Simulation summary

Al1 Ti5 in Cmmm, orthorhombic | r2SCAN | volume per atom: 16.9 Å3/atom
Ir2 Se3 Te3 V1 in Cm, monoclinic | r2SCAN | volume per atom: 22.5 Å3/atom
Ba2 Hg1 P1 Sb1 in P21/m, monoclinic | r2SCAN | volume per atom: 36.0 Å3/atom
Nb5 V1 W4 in P4/mmm, tetragonal | r2SCAN | volume per atom: 16.6 Å3/atom
ilmenite-type CuVO3 in R-3, rhombohedral | r2SCAN | volume per atom: 9.9 Å3/atom
Pd2 Sb1 Sr1 in Pmmn, orthorhombic | r2SCAN | volume per atom: 23.7 Å3/atom
Fe5Ga3 in Cmmm | PBEsol | volume per atom: 11.8 Å3/atom
ZrTaNb in Cm | r2SCAN | volume per atom: 19.5 Å3/atom
Co1 Cr1 Nb2 in P4/mmm, tetragonal | r2SCAN (remark: doubtful: a missing or small moment may come from starting with too little spin, or none) | volume per atom: 14.3 Å3/atom
C1 Ga1 V2 in R3m, rhombohedral | SevenNet-l3i5 (machine-learned potential) | volume per atom: 12.0 Å3/atom
ordered AlP0.25As0.25Sb0.5 in Amm2, orthorhombic | PET-OMat-S (machine-learned potential) | volume per atom: 26.0 Å3/atom
Cs1 F3 Na2 in Immm, orthorhombic | r2SCAN | volume per atom: 17.3 Å3/atom
Ta1 Zn4 Zr5 in P4/mmm, tetragonal | r2SCAN+D3(BJ) | volume per atom: 18.5 Å3/atom
Pd4 Ru1 Ti3 in P4/mmm, tetragonal | PET-OMAD-S (machine-learned potential) | volume per atom: 14.7 Å3/atom
As2 O1 S1 in P-1, triclinic | SCAN+rVV10 | volume per atom: 20.7 Å3/atom
BaMgGe in P4/nmm | LDA | volume per atom: 26.8 Å3/atom; vs observed: volume 28.42 Å³/atom (diffraction)
NbSe in P-6m2 | PBEsol | volume per atom: 17.3 Å3/atom
Fe1 Ga4 Mn4 Ni4 Ru3 in P-43m, cubic | r2SCAN | volume per atom: 12.5 Å3/atom
BaInAgSSe2 in Cmcm | MACE-MPA-0 (machine-learned potential) | volume per atom: 26.0 Å3/atom
PtCu6 in R-3 | EAM (force field) | volume per atom: 11.7 Å3/atom
Ba1 P4 Pd2 in I4/mmm, tetragonal | r2SCAN | volume per atom: 20.0 Å3/atom
ordered PbSe0.75Te0.25 in Fmmm, orthorhombic | r2SCAN | volume per atom: 30.8 Å3/atom
Ba1 O2 Pb1 in Pmc21, orthorhombic | HSE06+D3 | volume per atom: 19.6 Å3/atom
Ca1 P1 S3 in C2/m, monoclinic | PET-MAD-S 1.6+D3(BJ) (machine-learned potential) | volume per atom: 24.0 Å3/atom